Within PBEsol, A15 IrMo₃ (remark: without LO-TO splitting) is found to have a highest optical phonon frequency at Γ of 286 cm^-1. Within r2SCAN, In₃NAs₂ in P3m1 (-2% biaxial strain in the (10-10) plane) (remark: without LO-TO splitting) is found to have a highest optical phonon frequency at Γ of 509 cm^-1. Within PET-OMat-S (machine-learned potential), La3ZnN3 in P4/mmm (remark: without LO-TO splitting) is found to have a highest optical phonon frequency at Γ of 486 cm^-1. Within r2SCAN, Ni₂Pt₂V in C2/m (remark: without LO-TO splitting) is found to have a highest optical phonon frequency at Γ of 242 cm^-1. Within PBEsol, Cd₄Mg₂S₃Se₃ in Cm (remark: without LO-TO splitting) is found to have a highest optical phonon frequency at Γ of 286 cm^-1. Within SevenNet-0 (machine-learned potential), BaPtAu4 in Cmmm (at 1 GPa) (remark: without LO-TO splitting) is found to have a highest optical phonon frequency at Γ of 140 cm^-1. Within HSE06, Ca₂SrBaP₂O in I4mm (-0.5% uniaxial strain along [001]) (remark: without LO-TO splitting) is found to have a highest optical phonon frequency at Γ of 379 cm^-1. Within HSE06, BiLi₄K₂Sb in Pmm2 (remark: without LO-TO splitting) is found to have a highest optical phonon frequency at Γ of 393 cm^-1. Ga₅PAs₂Sb₂ in R3m was studied in r2SCAN (remark: without LO-TO splitting), where its highest optical phonon frequency at Γ equals 349 cm^-1. Ga₃AlPd₄Y₂ in Amm2 was studied in PBEsol (remark: without LO-TO splitting), where its highest optical phonon frequency at Γ equals 343 cm^-1. Within SevenNet-0 (machine-learned potential), YZr2N3 in I4/mmm (-1% biaxial strain in the (001) plane) (remark: without LO-TO splitting) is found to have a highest optical phonon frequency at Γ of 451 cm^-1. Within MACE-MPA-0 (machine-learned potential), Ba3Cu2Cd2As4 in P-3m1 (remark: without LO-TO splitting) is found to have a highest optical phonon frequency at Γ of 161 cm^-1. K2GeClBr3 in Immm was studied in PBEsol (remark: without LO-TO splitting), where its highest optical phonon frequency at Γ equals 132 cm^-1. Within HSE06, RuCaO₄ in I4₁/a (-1% biaxial strain in the (001) plane) (remark: without LO-TO splitting) is found to have a highest optical phonon frequency at Γ of 879 cm^-1. Within r2SCAN, Ba3SrAg4Se6 in Cm (-1.5% biaxial strain in the (100) plane) (remark: without LO-TO splitting) is found to have a highest optical phonon frequency at Γ of 177 cm^-1. GaInB₂N₄ in R3m was studied in r2SCAN (remark: without LO-TO splitting), where its highest optical phonon frequency at Γ equals 1187 cm^-1. Within PBEsol, Lu₂C₃N₆ in C2/m (remark: without LO-TO splitting) is found to have a highest optical phonon frequency at Γ of 2089 cm^-1. In experiments on Lu2C3N6 (R-3c), the highest zone-centre phonon is 2080 cm⁻¹ (infrared). Within PBEsol, AuLiH₂ in R-3m (-3% uniaxial strain along [11-20], other dimensions held) (remark: without LO-TO splitting) is found to have a highest optical phonon frequency at Γ of 2003 cm^-1. Within GFN1-xTB (tight binding), Al6PAs4Sb in P3m1 (on the lattice of Ga6PAs4Sb) (remark: without LO-TO splitting) is found to have a highest optical phonon frequency at Γ of 350 cm^-1. In₂Al₂PAs₃ in C2/m (+3.6% biaxial strain in the (001) plane) was studied in r2SCAN (remark: without LO-TO splitting), where its highest optical phonon frequency at Γ equals 236 cm^-1. Within MACE-MPA-0 (machine-learned potential), RbCeS2 in R-3m (-1.2% uniaxial strain along [1-100]) (remark: without LO-TO splitting) is found to have a highest optical phonon frequency at Γ of 232 cm^-1. Within HSE06+D3(BJ), Y₂H₂SeS₃ in Pm (+1.5% uniaxial strain along [010]) (remark: without LO-TO splitting) is found to have a highest optical phonon frequency at Γ of 2669 cm^-1. Within SevenNet-l3i5 (machine-learned potential), Cd₄Mg₂TeSSe₄ in C2/m (-0.75% biaxial strain in the (001) plane) (remark: without LO-TO splitting) is found to have a highest optical phonon frequency at Γ of 235 cm^-1. Nb2V2CN3 in Pm was studied in PBEsol (remark: without LO-TO splitting), where its highest optical phonon frequency at Γ equals 725 cm^-1. Within MACE-MPA-0+D3(BJ) (machine-learned potential), TaAu₃SSe₃ in R3m (remark: without LO-TO splitting) is found to have a highest optical phonon frequency at Γ of 321 cm^-1. Within MACE-MPA-0 (machine-learned potential), PbRbH₂ in C2 (remark: without LO-TO splitting) is found to have a highest optical phonon frequency at Γ of 1289 cm^-1. AlInHg₂I₄ in P1 was studied in PBEsol (remark: without LO-TO splitting), where its highest optical phonon frequency at Γ equals 335 cm^-1. Al₃InP₂Sb₂ in Cm (+0.75% shear strain between [010] and [001]) was studied in PBEsol (remark: without LO-TO splitting), where its highest optical phonon frequency at Γ equals 388 cm^-1. Within r2SCAN, ZnK₂GeCl₆ in R3 (-1.5% biaxial strain in the (10-10) plane) (remark: without LO-TO splitting) is found to have a highest optical phonon frequency at Γ of 348 cm^-1. CuNiZr₄ in I422 was studied in r2SCAN (remark: without LO-TO splitting), where its highest optical phonon frequency at Γ equals 218 cm^-1. Pt₂CdZnMg₂O₈ in Imm2 was studied in SevenNet-l3i5 (machine-learned potential) (remark: without LO-TO splitting), where its highest optical phonon frequency at Γ equals 631 cm^-1. Zn₂AgPd₂Ca in P-3m1 was studied in BEEF-vdW (remark: without LO-TO splitting), where its highest optical phonon frequency at Γ equals 180 cm^-1.